Formula, Symmetry, System, Theory, Remark, Refractive index, Birefringence, expt.
Ca2AlTaO6, "P21/c, No. 14", -, DFT (LDA), "of the electrons alone, at long wavelengths", 2.09, 0.0195, -
aluminium arsenide, -, geometry: r2SCAN, "r2SCAN with independent particles and HSE06's gap, at 589 nm", -, 3.09, 0.000, "refractive index 3.2 (sphalerite, at 540 nm)"
chalcopyrite cadmium germanium diphosphide, "I-42d, No. 122", geometry: r2SCAN, r2SCAN with independent particles and r2SCAN's gap, at long wavelengths, 3.33, 0.0147, "refractive index 3.15 (chalcopyrite, at 10600 nm), size of the birefringence 0.0551 (at 850 nm, optically positive, prism)"
SrGa2S4, Fddd, -, DFT (r2SCAN), "of the electrons alone, at long wavelengths", 2.20, 0.218, -